Crystal & Symmetry & System & Theory & Result & experiment \\
\hline
Cu3In2GaSe6 & P-4m2 & - & GGA-PBEsol & a 4.043 Å; unit-cell parameter c 17.07 Å; ρ 5.734 g/cm³; average nearest-neighbor distance ⟨d$_{NN}$⟩ 2.432 Å; shortest bond length from Se to its first coordination sphere 2.385 Å; longest center-to-vertex distance in the Se coordination polyhedron 2.609 Å & - \\
CuInGeS$_{4}$ & I$\bar{4}$ & ε$_{biax}$ = +2.4% in the (001) plane & GGA-PBE & a 5.764 Å; unit-cell parameter c 9.946 Å; ρ 3.811 g/cm³; average nearest-neighbor distance ⟨d$_{NN}$⟩ 2.310 Å; shortest bond length from In to its first coordination sphere 2.523 Å; longest center-to-vertex distance in the In coordination polyhedron 2.523 Å & unstrained CuInGeS4 (tetragonal): density 4.09 g/cm³ (calculated from X-ray cell) \\
CoCrGe$_{2}$ & P2$_{1}$ & ε_[001] = -3%, uniaxial & GGA-PBE & a 4.791 Å; b-axis length 4.681 Å; unit-cell parameter c 4.614 Å; ρ 8.222 g/cm³; average nearest-neighbor distance ⟨d$_{NN}$⟩ 2.387 Å; shortest bond length from Co to its first coordination sphere 2.366 Å & - \\
HfWN$_{2}$ & P$\bar{6}$m2 & - & GGA-PBEsol & a 2.920 Å; unit-cell parameter c 5.852 Å; ρ 15.00 g/cm³; average nearest-neighbor distance ⟨d$_{NN}$⟩ 2.190 Å; shortest bond length from W to its first coordination sphere 2.146 Å; longest center-to-vertex distance in the W coordination polyhedron 2.146 Å & - \\
Ga$_{2}$PAs & Pmn2$_{1}$ & ε_[010] = +1.6%, uniaxial & GGA-PBEsol & a 3.924 Å; b-axis length 7.978 Å; unit-cell parameter c 5.495 Å; ρ 4.736 g/cm³; average nearest-neighbor distance ⟨d$_{NN}$⟩ 2.384 Å; shortest bond length from Ga to its first coordination sphere 2.367 Å & - \\
Ga$_{2}$B$_{2}$N$_{3}$As & Pmm2 & under 2 GPa & rev-vdW-DF2 & a 3.075 Å; b-axis length 6.415 Å; unit-cell parameter c 5.395 Å; ρ 4.338 g/cm³; average nearest-neighbor distance ⟨d$_{NN}$⟩ 1.714 Å; shortest bond length from N to its first coordination sphere 1.479 Å & - \\
CdVFeO$_{4}$ & Pnma & - & PBE+U & a 9.380 Å; b-axis length 3.050 Å; unit-cell parameter c 10.84 Å & - \\
Nb$_{2}$WMoS$_{8}$ & Cm & ε_[001] = -3%, uniaxial & PBE+D3(BJ) & a 24.47 Å; b-axis length 3.256 Å; unit-cell parameter c 5.434 Å; ρ 5.678 g/cm³; average nearest-neighbor distance ⟨d$_{NN}$⟩ 2.407 Å; shortest bond length from S to its first coordination sphere 2.388 Å & - \\
Y2CuO4 & I4/mmm & - & GGA-PBEsol & a 3.825 Å; unit-cell parameter c 11.55 Å; ρ 5.998 g/cm³; average nearest-neighbor distance ⟨d$_{NN}$⟩ 2.092 Å & a = 3.86, c = 11.72 Å (powder, X-ray diffraction) \\
HfZrSnO6 & P3m1 & at 7.5 GPa & GGA-PBE & a 3.543 Å; unit-cell parameter c 8.947 Å; ρ 8.269 g/cm³; average nearest-neighbor distance ⟨d$_{NN}$⟩ 2.180 Å; shortest bond length from Zr to its first coordination sphere 2.182 Å; longest center-to-vertex distance in the Zr coordination polyhedron 2.255 Å & - \\
Sr2TiNbO6 & P4/mmm & -2% biaxial strain in the (001) plane & GGA-PBE & a 3.924 Å; unit-cell parameter c 8.106 Å; ρ 5.481 g/cm³; average nearest-neighbor distance ⟨d$_{NN}$⟩ 2.126 Å; shortest bond length from Sr to its first coordination sphere 2.726 Å; longest center-to-vertex distance in the Sr coordination polyhedron 2.919 Å & - \\
BaMgAsCl & P4/nmm & - & GGA-PBEsol & a 5.138 Å; unit-cell parameter c 8.741 Å; ρ 3.914 g/cm³; average nearest-neighbor distance ⟨d$_{NN}$⟩ 2.690 Å & - \\
enargite-type Cu$_{3}$PS$_{4}$ & - & - & GGA-PBEsol & a 7.182 Å; b-axis length 6.261 Å; unit-cell parameter c 6.011 Å; ρ 4.298 g/cm³; average nearest-neighbor distance ⟨d$_{NN}$⟩ 2.156 Å & a = 7.289, b = 6.334, c = 6.083 Å (single crystal, 296 K, single-crystal XRD, on the paper's own axes) \\
Cd$_{3}$ZnSSe$_{3}$ & Cm & ε$_{biax}$ = +1% in the (001) plane & GGA-PBEsol & a 15.67 Å; b-axis length 4.192 Å; unit-cell parameter c 7.196 Å; ρ 5.360 g/cm³; average nearest-neighbor distance ⟨d$_{NN}$⟩ 2.515 Å; shortest bond length from Zn to its first coordination sphere 2.439 Å & - \\
Mg$_{3}$GeO$_{4}$ & Cm & ε$_{biax}$ = +1.5% in the (010) plane & rev-vdW-DF2 & a 4.348 Å; b-axis length 4.192 Å; unit-cell parameter c 9.945 Å; ρ 3.913 g/cm³; average nearest-neighbor distance ⟨d$_{NN}$⟩ 2.022 Å; shortest bond length from Ge to its first coordination sphere 1.901 Å & - \\
LiBiO$_{3}$ & R$\bar{3}$c & - & GGA-PBEsol & a 5.395 Å; unit-cell parameter c 14.22 Å; ρ 7.335 g/cm³; average nearest-neighbor distance ⟨d$_{NN}$⟩ 1.949 Å; shortest bond length from Bi to its first coordination sphere 2.110 Å; longest center-to-vertex distance in the Bi coordination polyhedron 2.110 Å & - \\
Dy$_{2}$TbCoAu$_{2}$ & P2$_{1}$/m & - & GGA-PBE & a 5.622 Å; b-axis length 4.525 Å; unit-cell parameter c 10.76 Å; cell angle beta (conventional cell) 97.40 deg & - \\
NiAuSn$_{8}$ & C222 & ε_[001] = +1.5%, uniaxial & GGA-PBE & a 6.501 Å; b-axis length 11.61 Å; unit-cell parameter c 6.656 Å; ρ 7.971 g/cm³; average nearest-neighbor distance ⟨d$_{NN}$⟩ 2.764 Å; shortest bond length from Au to its first coordination sphere 2.923 Å & - \\
Mg3Zn5O8 & Cm & - & GGA-PBEsol & a 21.41 Å; b-axis length 3.262 Å; unit-cell parameter c 5.633 Å; ρ 4.620 g/cm³; average nearest-neighbor distance ⟨d$_{NN}$⟩ 1.971 Å; cell angle beta (conventional cell) 105.3 deg & - \\
MgLaLuO$_{4}$ & I4mm & under 1.5 GPa & GGA-PBEsol & a 3.795 Å; unit-cell parameter c 11.94 Å; ρ 7.769 g/cm³; average nearest-neighbor distance ⟨d$_{NN}$⟩ 2.041 Å; shortest bond length from O to its first coordination sphere 1.898 Å; longest center-to-vertex distance in the O coordination polyhedron 2.274 Å & - \\
Zr$_{3}$Ti$_{4}$N$_{7}$ & C2/m & ε_[001] = -1.6%, uniaxial & GGA-PBEsol & a 10.29 Å; b-axis length 3.098 Å; unit-cell parameter c 9.137 Å; ρ 6.455 g/cm³; average nearest-neighbor distance ⟨d$_{NN}$⟩ 2.132 Å; shortest bond length from N to its first coordination sphere 2.113 Å & - \\
Heusler MnNi2Sb & Fm-3m & - & DFT-LDA & a 5.900 Å; ρ 9.509 g/cm³; average nearest-neighbor distance ⟨d$_{NN}$⟩ 2.555 Å & a = 6.027 Å (L2_1 Heusler austenite) \\
SnGe2Te3 & I4/mmm & - & GGA-PBEsol & a 4.274 Å; unit-cell parameter c 18.08 Å; ρ 6.505 g/cm³; average nearest-neighbor distance ⟨d$_{NN}$⟩ 2.940 Å; shortest bond length from Te to its first coordination sphere 2.899 Å; longest center-to-vertex distance in the Te coordination polyhedron 3.103 Å & - \\
Ga2AlAs3 & Cm & Cm order with 50% unlike pairs & GGA-PBEsol & a 20.89 Å; b-axis length 4.025 Å; unit-cell parameter c 6.964 Å; ρ 4.706 g/cm³; average nearest-neighbor distance ⟨d$_{NN}$⟩ 2.461 Å; cell angle beta (conventional cell) 109.4 deg & - \\
Y$_{3}$Cu$_{2}$ & P6$_{3}$/m & - & GGA-PBEsol & a 7.494 Å; unit-cell parameter c 4.748 Å; ρ 5.664 g/cm³; average nearest-neighbor distance ⟨d$_{NN}$⟩ 2.761 Å; shortest bond length from Y to its first coordination sphere 2.858 Å; longest center-to-vertex distance in the Y coordination polyhedron 3.591 Å & - \\
TiW & Cmmm & ε$_{biax}$ = +2% in the (001) plane & GGA-PBEsol & a 3.204 Å; b-axis length 4.609 Å; unit-cell parameter c 4.305 Å; ρ 12.10 g/cm³; average nearest-neighbor distance ⟨d$_{NN}$⟩ 2.683 Å; shortest bond length from Ti to its first coordination sphere 2.683 Å & - \\
Re$_{5}$Ni$_{10}$In$_{4}$Sb & R$\bar{3}$m & - & GGA-PBE & a 4.300 Å; unit-cell parameter c 52.91 Å & - \\
TaCoAl & Cmmm & - & GGA-PBEsol & a 3.795 Å; b-axis length 11.89 Å; unit-cell parameter c 3.692 Å; ρ 10.64 g/cm³; average nearest-neighbor distance ⟨d$_{NN}$⟩ 2.647 Å & - \\
ScAlO$_{3}$ & I4/mcm & under 16 GPa & GGA-PBEsol & a 4.964 Å; unit-cell parameter c 7.086 Å; ρ 4.563 g/cm³; average nearest-neighbor distance ⟨d$_{NN}$⟩ 1.873 Å; shortest bond length from Al to its first coordination sphere 1.772 Å; longest center-to-vertex distance in the Al coordination polyhedron 1.835 Å & ScAlO3 (perovskite, Pnma) at ambient pressure: density 4.28 g/cm³ \\
Ti$_{2}$Mn$_{2}$CdGe$_{7}$ & I$\bar{4}$m2 & - & GGA-PBE & a 3.765 Å; unit-cell parameter c 28.07 Å & - \\
Mn$_{3}$PtN & P$\bar{4}$m2 & - & r2SCAN meta-GGA & a 3.997 Å; unit-cell parameter c 3.925 Å; ρ 9.900 g/cm³; average nearest-neighbor distance ⟨d$_{NN}$⟩ 2.138 Å & - \\
Ta$_{3}$CN$_{2}$ & Amm2 & ε$_{biax}$ = +0.5% in the (010) plane & GGA-PBEsol & a 2.926 Å; b-axis length 9.123 Å; unit-cell parameter c 5.197 Å; ρ 13.95 g/cm³; average nearest-neighbor distance ⟨d$_{NN}$⟩ 2.090 Å; shortest bond length from N to its first coordination sphere 2.036 Å & - \\